First-principles data

formula & space group & case & theory & V/N [Å³ per atom] & measured \\
\hline
SbNbBi2F2 & P-6m2, #187 & - & DFT-LDA & 19.8 & - \\
TiW3Se6Te2 & Pmm2, #25 & - & PBE+D3(BJ) & 21.3 & - \\
Co-Pt-Al compound CoPt2Al2 & Imm2, #44 & - & GGA-PBEsol & 13.6 & - \\
CaF2-type nickel disilicide & - & +3% biaxial strain in the (001) plane & PET-MAD-S 1.6 (machine-learned potential) & 13.4 & unstrained NiSi2 (Fm-3m): volume = 13.17 Å³/atom (diffraction) \\
hafnium tantalum tin oxide (HfTaSnO6) & Imm2, #44 & - & GGA-PBEsol & 10.7 & - \\
SnCs2BrI5 & I4mm, #107 & - & PET-OMAD-S (machine-learned potential) & 41.7 & - \\
TaTiSiGe & Cm, #8 & - & revPBE & 16.3 & - \\
GaSb (gallium antimonide) & P-6m2, #187 & - & GGA-PBE & 24.2 & - \\